Computed values

Q: What does PBEsol give for HfZrO4 (space group P-4m2) (-3% uniaxial strain along [001])?
A: The lattice constant a is 3.582 Å, the cell parameter along the c axis is 4.999 Å, the theoretical density is 8.639 g cm⁻³, the mean nearest-neighbor separation is 2.080 Å, the shortest bond length from O to its first coordination sphere is 2.075 Å and the maximum first-shell bond length around oxygen is 2.085 Å.

Q: What does PBEsol give for ordered Si0.5Ge0.25Sn0.25 (space group No. 25)?
A: The lattice constant a is 4.009 Å, the b is 4.088 Å, the cell parameter along the c axis is 11.63 Å, the theoretical density is 4.312 g cm⁻³ and the mean nearest-neighbor separation is 2.446 Å.

Task: estimate the PBEsol result for Ag3LiO2 (space group No. 72) (under biaxial strain of +1.5% in the (001) plane).
Answer: lattice constant a 6.009 Å, b 9.948 Å, cell parameter along the c axis 5.582 Å, theoretical density 7.217 g cm⁻³, mean nearest-neighbor separation 2.068 Å and shortest bond length from Ag to its first coordination sphere 2.108 Å
Measurements on Ag3LiO2 (Ibam) find a = 5.974, b = 9.945, c = 5.694 Å (diffraction, on the paper's own axes). Measurements on unstrained Ag3LiO2 (Ibam) find a density of 7.04 g/cm³.

Q: What does PBEsol give for wurtzite lithium fluoride (under biaxial strain of -2% in the (0001) plane)?
A: The lattice constant a is 3.035 Å, the cell parameter along the c axis is 4.915 Å, the theoretical density is 2.196 g cm⁻³, the mean nearest-neighbor separation is 1.850 Å, the shortest bond length from Li to its first coordination sphere is 1.850 Å and the maximum first-shell bond length around lithium is 1.866 Å.
Experimentally, unstrained LiF (Fm-3m) has a density of 2.639 g/cm³ (single crystal, 298 K).

Task: estimate the PBE result for MnAu4O4 (space group No. 121) (-0.75% uniaxial strain parallel to [001]).
Answer: lattice constant a 8.377 Å, cell parameter along the c axis 4.188 Å, theoretical density 10.25 g cm⁻³, mean nearest-neighbor separation 1.982 Å, shortest bond length from O to its first coordination sphere 1.669 Å and maximum first-shell bond length around oxygen 1.669 Å

Q: What does PBE give for a two-dimensional crystal of InSe (indium monoselenide)?
A: The lattice constant a is 4.078 Å, the mean nearest-neighbor separation is 2.679 Å and the thickness d from the bottommost to the topmost atom is 5.378 Å.

Q: What does PBE+U give for ordered Cs0.5K1.5MnF6 (space group No. 115)?
A: The lattice constant a is 6.092 Å and the cell parameter along the c axis is 8.583 Å.

Q: What does PBEsol give for LaScO3 (lanthanum scandate) (space group No. 156)?
A: The lattice constant a is 3.674 Å, the cell parameter along the c axis is 5.777 Å, the theoretical density is 5.702 g cm⁻³ and the mean nearest-neighbor separation is 2.175 Å.
Experimentally, LaScO3 (perovskite, Pnma) has a density of 5.786 g/cm³ (from unit-cell volume).

Q: What does PBEsol give for Hf4CN (space group No. 119) (under biaxial strain of -1.5% in the (001) plane)?
A: The lattice constant a is 4.407 Å, the cell parameter along the c axis is 9.479 Å, the theoretical density is 13.35 g cm⁻³, the mean nearest-neighbor separation is 2.208 Å, the shortest bond length from C to its first coordination sphere is 2.208 Å and the maximum first-shell bond length around carbon is 2.237 Å.

Task: estimate the PBEsol result for Ti2NiCoCa6O12 (space group No. 155).
Answer: lattice constant a 9.199 Å, cell parameter along the c axis 10.48 Å, theoretical density 4.188 g cm⁻³ and mean nearest-neighbor separation 2.059 Å

Q: What does r2SCAN give for WTa4N5 (space group No. 187) (-1% uniaxial strain parallel to [0001])?
A: The lattice constant a is 2.939 Å, the cell parameter along the c axis is 14.23 Å, the theoretical density is 15.25 g cm⁻³, the mean nearest-neighbor separation is 2.209 Å, the shortest bond length from N to its first coordination sphere is 2.189 Å and the maximum first-shell bond length around nitrogen is 2.224 Å.

Task: estimate the PBEsol result for Al2Hf4CN (space group No. 164) (under biaxial strain of +0.5% in the (0001) plane).
Answer: lattice constant a 3.220 Å, cell parameter along the c axis 14.16 Å, theoretical density 10.37 g cm⁻³, mean nearest-neighbor separation 2.411 Å, shortest bond length from Al to its first coordination sphere 2.940 Å and maximum first-shell bond length around aluminum 3.220 Å

Task: estimate the PBEsol result for ordered Sn0.25Si0.75C (space group No. 156) (under biaxial strain of +3% in the (0001) plane).
Answer: lattice constant a 3.295 Å, cell parameter along the c axis 10.46 Å, theoretical density 4.240 g cm⁻³, mean nearest-neighbor separation 1.920 Å, shortest bond length from Sn to its first coordination sphere 2.086 Å and maximum first-shell bond length around tin 2.201 Å

Task: estimate the PBE+U result for Sc2EuSe4 (space group No. 62).
Answer: lattice constant a 12.25 Å, b 3.965 Å and cell parameter along the c axis 14.36 Å

Task: estimate the PBEsol result for FeCrSiGe (space group P21) (-0.5% biaxial strain in the (100) plane).
Answer: lattice constant a 4.599 Å, b 4.520 Å, cell parameter along the c axis 4.564 Å, theoretical density 7.303 g cm⁻³, mean nearest-neighbor separation 2.308 Å and shortest bond length from Si to its first coordination sphere 2.251 Å

Q: What does PBEsol give for Sc2Sn2O7 (space group Fd-3m) (at 6 GPa)?
A: The lattice constant a is 9.982 Å, the theoretical density is 5.868 g cm⁻³, the mean nearest-neighbor separation is 2.058 Å, the shortest bond length from O to its first coordination sphere is 2.019 Å, the maximum first-shell bond length around oxygen is 2.161 Å and the relative change in volume ΔV/V_0 is -2.977 %.

Q: What does PBE give for TiNbSr2O6 (space group No. 123) (+1.6% uniaxial strain parallel to [001])?
A: The lattice constant a is 3.992 Å, the cell parameter along the c axis is 8.144 Å, the theoretical density is 5.272 g cm⁻³, the mean nearest-neighbor separation is 2.155 Å, the shortest bond length from O to its first coordination sphere is 1.996 Å and the maximum first-shell bond length around oxygen is 2.039 Å.

Q: What does r²SCAN+rVV10 give for ordered W0.25Mo0.75Te2 (space group No. 25)?
A: The lattice constant a is 3.546 Å, the b is 14.21 Å, the cell parameter along the c axis is 6.143 Å, the theoretical density is 8.005 g cm⁻³ and the mean nearest-neighbor separation is 2.724 Å.

Q: What does PBEsol give for SnCo3PtS2 (space group No. 166) (-0.8% uniaxial strain parallel to [0001])?
A: The lattice constant a is 5.190 Å, the cell parameter along the c axis is 13.00 Å, the theoretical density is 9.112 g cm⁻³, the mean nearest-neighbor separation is 2.271 Å, the shortest bond length from Co to its first coordination sphere is 2.133 Å and the maximum first-shell bond length around cobalt is 2.133 Å.

Q: What does PBE give for Cu12Sn2SiGe (space group Fmm2) (-3% biaxial strain in the (010) plane)?
A: The lattice constant a is 8.250 Å, the b is 11.57 Å, the cell parameter along the c axis is 9.014 Å, the theoretical density is 8.494 g cm⁻³, the mean nearest-neighbor separation is 2.558 Å and the shortest bond length from Ge to its first coordination sphere is 2.569 Å.

Q: What does PBEsol give for Y3Si2I (space group P-3m1)?
A: The lattice constant a is 4.136 Å, the cell parameter along the c axis is 10.61 Å, the theoretical density is 4.752 g cm⁻³ and the mean nearest-neighbor separation is 2.878 Å.

Task: estimate the PBE result for MnCrBa2O6 (space group No. 164).
Answer: lattice constant a 5.797 Å, cell parameter along the c axis 4.766 Å, theoretical density 5.719 g cm⁻³, mean nearest-neighbor separation 2.119 Å, shortest bond length from Ba to its first coordination sphere 2.903 Å and maximum first-shell bond length around barium 3.034 Å

Task: estimate the r2SCAN result for ordered InP0.75Sb0.25 (space group No. 38).
Answer: lattice constant a 4.287 Å, b 8.595 Å, cell parameter along the c axis 12.15 Å, theoretical density 4.999 g cm⁻³ and mean nearest-neighbor separation 2.593 Å

Q: What does r2SCAN give for NbZrHf2O8 (space group No. 115) (-0.75% uniaxial strain parallel to [110])?
A: The lattice constant a is 3.559 Å, the cell parameter along the c axis is 10.32 Å, the theoretical density is 8.502 g cm⁻³, the mean nearest-neighbor separation is 2.050 Å, the shortest bond length from Zr to its first coordination sphere is 2.064 Å and the maximum first-shell bond length around zirconium is 2.064 Å.